Computed values

Calculations on ScNbRu4 in F-43m with r²SCAN+rVV10 yield a theoretical band gap of 0.0 eV.
With HSE06 hybrid DFT, we obtain for Co2Zn2Si in P-3m1 (on the lattice of Co2Al2Si) a theoretical band gap of 0.0 eV.
Calculations on Hf3S4Se2 in Cm with PBE0 yield a theoretical band gap of 2.2 eV.
Calculations on Cs2LiSb in F-43m with GW (G₀W₀@HSE06) yield a theoretical band gap of 1.8 eV.
With SCAN+rVV10, we obtain for As4GeMg2Sn in I-4 a theoretical band gap of 1.0 eV.
Calculations on Ge2HfO8Sn in Cm with rev-vdW-DF2 yield a theoretical band gap of 2.6 eV.
Calculations on Cl3Cs2FH2 in Fmm2 (under uniaxial strain of +2.4% in the [100] direction) with M06-SX yield a theoretical band gap of 6.0 eV.
Calculations on H4Li4O3S in Pm with PBE0 yield a theoretical band gap of 5.9 eV.
With GW (G₀W₀@r²SCAN), we obtain for CaF2 (calcium fluoride) in Fm-3m a theoretical band gap of 10.8 eV. Experimentally, it has a band gap of 12.0 eV.
Calculations on PdNi in R-3m with HSE06 hybrid DFT yield a theoretical band gap of 0.0 eV.
Calculations on CuGaMgSe3 in Cm with GW (G₀W₀@HSE06) yield a theoretical band gap of 1.5 eV.
With HSE06 hybrid DFT, we obtain for Ti3InO in Pm-3m a theoretical band gap of 0.0 eV.
With HSE06 hybrid DFT, we obtain for KAuO2 (potassium aurate) in Cmcm a theoretical band gap of 3.2 eV.
With HISS, we obtain for Pt4Cu in I4/m a theoretical band gap of 0.0 eV.
Calculations on HgMg2O6Zn3 in C2 with HSE06 hybrid DFT yield a theoretical band gap of 1.8 eV.
Calculations on BiCuOTe (bismuth copper oxytelluride) in P4/nmm with WC yield a theoretical band gap of 0.0 eV. Experimentally, it has a band gap of 0.4 eV (optical measurement).
With HSE06 hybrid DFT, we obtain for orthorhombic barium disilicide (biaxially strained by -0.8% in the (010) plane) a theoretical band gap of 1.3 eV. When unstrained BaSi2 (orthorhombic, BaSi2 type, Pnma) is measured, the band gap is 1.3 eV (300 K, indirect; one of two listed values).
Calculations on rhombohedral barium titanium oxide with HSE06 hybrid DFT yield a theoretical band gap of 3.8 eV. When BaTiO3 (tetragonal, P4mm) is measured, the band gap is 3.3 eV.
With HSE06 hybrid DFT, we obtain for Ba2O6RuSr in I4/m (remark: not the ground state; doubtful) a theoretical band gap of 0.7 eV.
Calculations on Al2Ga2InP5 in Imm2 with HSE06 hybrid DFT yield a theoretical band gap of 2.1 eV.
Calculations on Al2Se4Te in I4/m ([110] axis strained by -3%, remaining dimensions unchanged) with PBEsol+D3(BJ) (remark: doubtful: the k-points may have missed a band edge, or a crossing of bands) yield a theoretical band gap of 1.5 eV.
With HSE06 hybrid DFT, we obtain for La2MgNTl in P4/mmm a theoretical band gap of 0.0 eV.
Calculations on CsFH2Sr in P4/mmm (+3% biaxial (001) strain at constant perpendicular cell length) with GGA-PBEsol yield a theoretical band gap of 2.5 eV.
Calculations on Br2ClY in P1 (cell parameters taken from ScBr2Cl) with HLE17 yield a theoretical band gap of 4.0 eV.